Calculated properties

PET-OMat-S (machine-learned potential) predicts that the vanadium tungsten silicide VW2Si6 (C2/m, monoclinic) has a formation energy per atom of -0.37 eV per atom. r2SCAN+D3(BJ) gives the indium gallium selenide InGaSe2 (R3m, rhombohedral) an effective mass of electrons of 0.13 mₑ. DFT-PBE gives Cs3Bi7Se12 (Cm) (+2% uniaxial strain along [100], other dimensions held) an effective mass of electrons of 0.21 mₑ. MACE-MPA-0+D3(BJ) (machine-learned potential) gives Hf2SiN4 (I-42d, tetragonal) (-2.4% biaxial strain parallel to (001)) a volume of 11.7 Å³/atom. DFT-PBE gives MgCdPb2O6 (R3) a formation energy per atom of -1.26 eV per atom. When CaMn2Sb2 (P-3m1) is measured, the ordered moment is 3.38 μB (for Mn, by neutron diffraction, on a powder, where another study found 2.8 μB). DFT-r2SCAN gives the calcium manganese antimonide CaMn2Sb2 (P-3m1, trigonal) a largest single-site spin moment (m_max) of 4.230 Bohr magnetons. revPBE gives a two-dimensional (2D) nanosheet of CrCoSeTe (remark: doubtful) a vacuum work function of 4.21 eV. Measurements on Pb2WO5 (C2/c) find a band gap of 3.4 eV (powder, UV/Vis reflectance edge). DFT-PBEsol predicts that the lead tungsten oxide Pb2WO5 (C2/m, monoclinic) has a theoretical minimum direct band gap of 3.079 eV. PET-OMat-S (machine-learned potential) predicts that ThCu2Sn2 intermetallic (P4/nmm, tetragonal) (-2% biaxial strain parallel to (001)) has a volume of 20.7 Å³/atom. DFT-PBE predicts that the chromium zirconium titanium nitride Cr2ZrTiN4 (Pmm2, orthorhombic) (uniaxial strain ∥ [010]: +1.5%, transverse dimensions constant) has a DOS within ~0.2 eV of E_F of 0.277 states/eV per atom, a spin polarization around the Fermi energy of -42.70 % and a largest single-site spin moment (m_max) of 2.412 Bohr magnetons. DFT-PBE predicts that CaHfPd7Hg3 intermetallic (Pm, monoclinic) has a DOS within ~0.4 eV of E_F of 0.382 states/eV per atom. vdW-DF2 gives Ga5P3As2 (R3m) (-3% uniaxial strain along [1-100]) an effective mass of electrons of 0.06 mₑ.